Computed values

With DFT (PBEsol), we obtain for monoclinic CoNi<sub>3</sub>Ge<sub>2</sub>Si<sub>2</sub> [Pm, monoclinic] an atomic volume of 12 Å³/atom.
Calculations on anatase TiO2 [I41/amd] (started as anatase) with DFT (PBEsol) yield an atomic volume of 11 Å³/atom. In the lab, it shows a volume of 11.17 Å³/atom (diffraction).
Calculations on HgLi4GeO4 [C2/m] (pressure: 12 GPa) with DFT (PBE) yield an atomic volume of 10 Å³/atom.
With PBE+D3(BJ), we obtain for hexagonal ordered InSe<sub>0.5</sub>S<sub>0.5</sub> [P-6m2, hexagonal] an atomic volume of 28 Å³/atom.